formula; experiment; functional; remark; formation enthalpy [eV/atom]
cubic NbC; formation enthalpy = -0.731 eV per atom; DFT-PBEsol; doubtful: it includes the strain energy of another functional's geometry; -0.7